Computed values

formula & space group & system & theory & computed smallest direct gap [eV] & experiment \\
\hline
ZnSnO$_{3}$ & C2/m & - & HSE06@PBE & 3.326 & ZnSnO3 (R-3): band gap = 3.7 eV (powder, optical absorption) \\
MgZnO$_{2}$ & P3m1 & at a pressure of 3 GPa & HSE06@PBE & 3.665 & MgZnO2 (alloy, P63mc): band gap = 4.5 eV (film) \\
Hf$_{2}$TiO$_{6}$ & I4/mmm & at a pressure of 4 GPa & PBE & 1.514 & - \\
Sc$_{2}$AlGaO$_{6}$ & R3 & +1.2% biaxial strain parallel to (0001) & HSE06 & 6.296 & - \\